DFT results

With PBEsol, we obtain for BaSi4O9 in C2, no. 5 an atomic volume of 11.3 Å³ per atom.
With SevenNet-l3i5 (machine-learned potential), we obtain for Cd4SSeTe2 in P-4m2 an atomic volume of 32.0 Å³ per atom.
With PBEsol+D3(BJ), we obtain for SrCu in P63/mmc, no. 194 an atomic volume of 27.8 Å³ per atom.
With rVV10, we obtain for Rb2HCl in P4/mmm, no. 123 an atomic volume of 32.2 Å³ per atom.
With rev-vdW-DF2, we obtain for CuSe2Br6 in P-1, no. 2 (P = 1 GPa) an atomic volume of 27.6 Å³ per atom.
Calculations on hexagonal germanium dioxide with MS2 yield an atomic volume of 13.6 Å³ per atom. Experiment gives it a volume of 13.53 Å³/atom (diffraction).
Calculations on TlSe-type InGaSe2 with LDA yield an atomic volume of 23.8 Å³ per atom.
With r²SCAN+D3(BJ), we obtain for sulfur (S) in P21/c, no. 14 (-2.4% [001] uniaxial strain) an atomic volume of 24.9 Å³ per atom. When unstrained S (Fddd) is measured, the volume is 25.52 Å³/atom (diffraction).
With PBEsol+D3, we obtain for BaAl4 in I4/mmm, no. 139 an atomic volume of 22.6 Å³ per atom.
Calculations on Sn3Si2 in R-3m, no. 166 (ε_biax = +2% in the (0001) plane) with MACE-MPA-0 (machine-learned potential) yield an atomic volume of 29.5 Å³ per atom.
Calculations on MgBe3Se4 in P-43m, no. 215 with GFN1-xTB (tight binding) yield an atomic volume of 18.6 Å³ per atom.
With r2SCAN, we obtain for Ti5BSn3 in P63/mcm, no. 193 an atomic volume of 17.1 Å³ per atom.
With r2SCAN, we obtain for SrMg2P2O8 in P-3 an atomic volume of 14.3 Å³ per atom.
With PBEsol, we obtain for Ba2PtNiS6 in Fm-3m, no. 225 an atomic volume of 20.5 Å³ per atom.
With PET-OMat-S (machine-learned potential), we obtain for Zr2TiCo3Cu6 in Fmmm, no. 69 (ε_biax = +1.6% in the (001) plane) an atomic volume of 13.5 Å³ per atom.
Calculations on PNO2F6 in C2/m, no. 12 (P = 2 GPa) with SevenNet-0+D3(BJ) (machine-learned potential) yield an atomic volume of 11.1 Å³ per atom.
Calculations on Nb2TiN3 in Immm, no. 71 (ε_biax = -3% in the (100) plane) with r2SCAN yield an atomic volume of 10.0 Å³ per atom.
Calculations on C12H16CdN2Te8 in C2/m, no. 12 with rVV10 yield an atomic volume of 16.7 Å³ per atom.
With r²SCAN+D3(BJ), we obtain for C10H4N2S2 in P-1, no. 2 an atomic volume of 12.3 Å³ per atom. As measured, it has a volume of 12.78 Å³/atom (173 K, diffraction).
With PET-OMat-S (machine-learned potential), we obtain for NiAu2Cu5 in Pmmm, no. 47 an atomic volume of 13.4 Å³ per atom.
Calculations on Ir2CuAl4 in R-3m, no. 166 (ε_biax = +0.5% in the (0001) plane) with PBEsol yield an atomic volume of 14.7 Å³ per atom.
With r2SCAN, we obtain for La2GaAl2Sn in Imm2, no. 44 an atomic volume of 25.7 Å³ per atom.
Calculations on Lu3Si in Pm-3m, no. 221 with PET-MAD-S 1.6 (machine-learned potential) yield an atomic volume of 22.7 Å³ per atom.
With PBEsol, we obtain for BaPtBiO6 in P312 an atomic volume of 16.3 Å³ per atom.